| compound | symmetry | case | method | result | expt. |
|---|---|---|---|---|---|
| β-beryllia | - | - | RPBE+D3 | calculated widest gap near the Fermi level 7.379 eV; calculated gap between filled and empty levels 7.379 eV | BeO (P63mc): band gap 10.6 eV |
| skippenite (Bi2Se2Te) | R-3m, #166 | sheet, 1L | HSE06@PBE | calculated band gap 1.70 eV | bulk Bi2Se2Te (alloy, R-3m): band gap 0.25 eV (ARPES at 10-80 K) |